1. 1T-HfS2 [P-3m1], -1% biaxial strain in the (0001) plane: GW (G0W0@PBE) calculated band gap 1.73 eV; vs experiment: unstrained HfS2 (P-3m1): band gap = 2.0 eV (indirect)
2. MgGe2SnSe5 [P3m1, #156]: WC calculated band gap 0.00 eV
3. Th2MnN3 [C2/m]: hybrid DFT (HSE06) largest spin moment on one atom 3.166 μB
4. tetragonal PbTiO3: DFT (PBEsol) volume 12.6 Å³/atom; vs experiment: volume = 12.66 Å³/atom (90 K, diffraction)